Calculated properties

Within DFT-PBEsol, CdMnSe₂ (R3̄m) (+2.4% biaxial strain parallel to (0001), zero out-of-plane strain) is found to have an average nearest-neighbor distance ⟨dNN⟩ of 2.754 angstrom, a minimum first-shell distance around Cd of 2.858 angstrom and a distance from Cd to its farthest first-shell neighbor of 2.858 angstrom.

FeNi₂ (Cmcm) was studied in DFT-PBEsol, where its net magnetization equals 1.3 Bohr magnetons per atom. Experimentally, FeNi2 (alloy, Fm-3m) has a saturation moment per atom of 1.444 μB (2 K, SQUID).

Within DFT-HSE06, TiZr₂O₆ (C222) is found to have a calculated VBM–CBM gap of 5.9 eV.

Pb₅SSe₄ (Immm) was studied in PET-MAD-S 1.6 (machine-learned potential), where its Voigt–Reuss–Hill shear modulus equals 22.92 GPa, its VRH-averaged elastic modulus E equals 59.47 GPa, its isotropic Poisson ratio (VRH) equals 0.298, its longitudinal wave velocity of the polycrystalline aggregate equals 3.169 km/s, its transverse sound velocity vt of the polycrystalline aggregate equals 1.701 km/s and its Debye characteristic temperature from elastic data equals 184.0 K.

Within PET-MAD-S 1.6 (machine-learned potential), Pb₂SSe (P4/mmm) is found to have a volume per atom of 28 A^3/atom.

diaboleite (H₄Pb₂CuO₄Cl₂) was studied in DFT-PBEsol, where its cell parameter a equals 5.823 angstrom, its cell parameter along the c axis equals 5.464 angstrom, its crystal density equals 5.529 g/cc, its average nearest-neighbor distance ⟨dNN⟩ equals 1.503 angstrom, its minimum first-shell distance around Cl equals 2.246 angstrom and its distance from Cl to its farthest first-shell neighbor equals 2.517 angstrom. Experiment gives it a = 5.87, c = 5.494 Å (diaboleite) and a density of 5.48 g/cm³ (diaboleite, single crystal, calculated from measured cell, X-ray cell).

Within DFT-PBE, copper indium diselenide (Pmn2₁) (+2% biaxial strain parallel to (010), zero out-of-plane strain) is found to have a calculated VBM–CBM gap of 0.0 eV. When unstrained CuInSe2 (chalcopyrite, I-42d) is measured, the band gap is 0.99 eV.

Within WC, EuAl₂Si₂ (P3̄m1) (+1.5% [0001] uniaxial strain, lateral dimensions fixed) (remark: doubtful) is found to have a D(E) averaged from about 0.2 eV below to about 0.2 eV above EF of 0.548 states/eV per atom and a spin polarisation near the Fermi level of 73.23 %.